{"formula": "BaCdSe2", "sg": "P63/mmc", "xc": "SG4", "remark": "without LO-TO splitting", "highest Γ-point phonon frequency [cm^-1]": 177}
{"formula": "Ti₅Ga", "sg": "Cmmm", "xc": "mBEEF", "atomic volume [Å^3/atom]": 16.4}
{"formula": "TiCrSe₂", "sg": "P3̄1m", "xc": "PBEsol+SOC", "remark": "doubtful", "electronic density of states near the Fermi level (within about 0.4 eV) [states/eV per atom]": 0.727, "highest spin magnetic moment among all atomic sites [μ_B]": 3.045, "largest magnitude of the atomic orbital moment μL [μ_B]": 0.019}
{"formula": "chalcopyrite MgSiP₂", "xc": "DFT-LDA", "atomic volume [Å^3/atom]": 20.3, "measured": "volume = 20.65 Å³/atom (diffraction)"}
{"formula": "HfPtGe₂", "sg": "P4/nmm", "xc": "DFT (r2SCAN)", "E_form [eV/atom]": -0.55}
{"formula": "TiAs₂O₆Cl₂", "sg": "P3̄", "xc": "r2SCAN+D3(BJ)", "E_form [eV/atom]": -1.73}
{"formula": "NbWAlCu", "sg": "Pmm2", "xc": "hybrid DFT (HSE06)", "electronic density of states near the Fermi level (within about 0.2 eV) [states/eV per atom]": 0.466, "average electron speed at the Fermi level [10⁵ m/s]": 3.870}
{"formula": "TaRu₃", "sg": "Pm3̄m", "xc": "DFT (r2SCAN)", "atomic volume [Å^3/atom]": 14.5}
{"formula": "In₄P₃Sb", "sg": "I4̄2m", "xc": "PET-OMat-S (machine-learned potential)", "atomic volume [Å^3/atom]": 28.7}
{"formula": "BaMg₂Cu₂", "sg": "I4/mmm", "xc": "DFT (PBEsol)", "C33 [GPa]": 63.95, "C44 [GPa]": 19.95, "polycrystalline Poisson's ratio ν (Hill average)": 0.315, "isotropic aggregate VP [km s⁻¹]": 3.786, "transverse acoustic velocity vT in polycrystalline form [km s⁻¹]": 1.968, "θD from elastic constants [K]": 231.5}
{"formula": "3R-ScCuO₂", "xc": "r2SCAN+D3(BJ)-ATM", "static εr": 12.3}
{"formula": "Ti₂AgAl₃", "sg": "P2/m", "xc": "SOGGA", "electronic density of states near the Fermi level (within about 0.4 eV) [states/eV per atom]": 0.519}